DFT results

formula; space group; system; method; remark; result; experiment
CaCO3; P21; -; r²SCAN; -; volume 12 Å3/atom; CaCO3 (R-3c): volume 12.23 Å³/atom (298 K, diffraction)
Br₆Pb₄Te; Cm; -; r2SCAN+rVV10; -; heat of formation -0.9 eV per atom; -
ZnAlSbSe; Pmn21; -; HSE; -; calculated direct band gap 1.64 eV; -
CeNa₂P₂; P3̄m1; temperature: 600, doping: 21; scattering in proportion to the density of states in r2SCAN with spin-orbit coupling; -; "Seebeck coefficient at 600 K and an electron concentration of 10²¹ cm⁻³ with a scattering rate proportional to the density of states -417 μV K⁻¹; thermopower at 600 K for hole doping of 10²¹ cm⁻³ in the DOS scattering model 206 μV K⁻¹"; -
AlPtTh; P6̄2m; -; r²SCAN; -; bulk resistivity at room temperature 38 μΩ-cm; -
AsCuSe₃; P3̄1m; -; r²SCAN; -; "calculated density 5.25 g/cm3; cohesive energy per atom 2.88 eV per atom; D(E_F) 0.582 per eV per atom"; -
FKMoO₃; P2₁/m; -; HSE; without LO-TO splitting; maximum zone-center phonon frequency (no LO-TO splitting) 1029 cm⁻¹; -
AuKTe; Pmma; temperature: 600, doping: 20; scattering in proportion to the density of states in r2SCAN with spin-orbit coupling; -; "Seebeck coefficient at 600 K and an electron concentration of 10²⁰ cm⁻³ with a scattering rate proportional to the density of states -102 μV K⁻¹; S (p = 10²⁰ cm⁻³, T = 600 K, τ⁻¹ ∝ DOS) 203 μV K⁻¹"; -